DFT results

AgAlCr₄S₈ [F4̄3m] | DFT-PBE | ρ 3.848 g/cm^3 | average nearest-neighbour interatomic distance 2.348 Å | lattice parameter along the a axis 10.11 Å | mean Ag-site bond distance (CN = 4) 2.447 Å
O₂Si [Pccn] | DFT-PBEsol | electron effective mass m* 0.51 mₑ [lab value: O2Si (amorphous): electron mass 0.5 m_e (film, tunnelling effective mass, thermally grown thin oxide, Fowler-Nordheim tunnelling)]
AlB2-type VB2 [P6/mmm] | DFT-r2SCAN | DOS near EF (about ±0.2 eV) 0.380 states/eV per atom | avg. Fermi velocity vF 5.097 10⁵ m/s
InNa3O2 [Pmmm] | r2SCAN+D4 | DOS near EF (about ±0.4 eV) 0.224 states/eV per atom
HfSSe, two-dimensional (2D) nanosheet, both in-plane lattice constants changed by +1.6% | DFT-PBEsol | ionisation energy 5.85 eV
LaMg₂ [P6₃/mmc] | WC | calculated band gap 0.00 eV [lab value: LaMg2 (C15, Fd-3m): band gap 0 eV (a metal, no gap)]
GeMoSi [Cmcm], +2% isotropic strain within the (010) plane | DFT (LDA) (remark: doubtful) | DOS near EF (about ±0.2 eV) 0.143 states/eV per atom
MnO₂Zn [P3m1], +3% isotropic strain within the (0001) plane | SevenNet-l3i5 (machine-learned potential) | strain energy per atom 8.955 meV atom⁻¹ | mean in-plane stress σ∥ (positive = tensile) 3.505 GPa
RbCoZn3F9 [P1] | PBE+U | lattice parameter along the a axis 7.310 Å | length of lattice vector b 7.310 Å | lattice constant c 11.31 Å
CoCu [R-3m], -0.75% uniaxial strain along [11-20] | DFT-PBE | DOS near EF (about ±0.2 eV) 0.932 states/eV per atom | avg. Fermi velocity vF 3.531 10⁵ m/s | spin polarization P close to the Fermi level -64.01 % | maximum site-projected spin moment 1.602 μ_B | strain energy per atom 0.484 meV atom⁻¹ | applied uniaxial stress (σ > 0 for tension) -1.790 GPa
NaPZn [P4/nmm], uniaxially strained by +3% along [001] | PET-OMAD-S (machine-learned potential) | mean atomic volume 18.7 Å^3/atom
MoReSe₄ [P6̄m2] | DFT-PBE | DOS near EF (about ±0.2 eV) 0.614 states/eV per atom
PdRh [P4/mmm] | DFT-PBE | DOS near EF (about ±0.2 eV) 1.893 states/eV per atom | avg. Fermi velocity vF 3.408 10⁵ m/s
Nb4Al3C6 [P63/mmc] | DFT-PBEsol | DOS near EF (about ±0.4 eV) 0.220 states/eV per atom
Ba₃O₉SnTi₂ [P4/mmm], P = 8 GPa | DFT-PBE | lattice parameter along the a axis 4.020 Å | lattice constant c 12.02 Å | ρ 6.584 g/cm^3 | average nearest-neighbour interatomic distance 2.152 Å | shortest Ti–X distance (X in the first shell) 1.951 Å | longest Ti bond length in the first coordination shell 2.010 Å
Cs2Pb2Br3I3 [Cmmm], +0.75% biaxial strain in the (010) plane | PBE0@PBE | calculated minimum direct energy gap 2.569 eV [lab value: Cs2Pb2Br3I3 (alloy, Pnma): band gap 2.17 eV (film, 295 K, optical absorption)]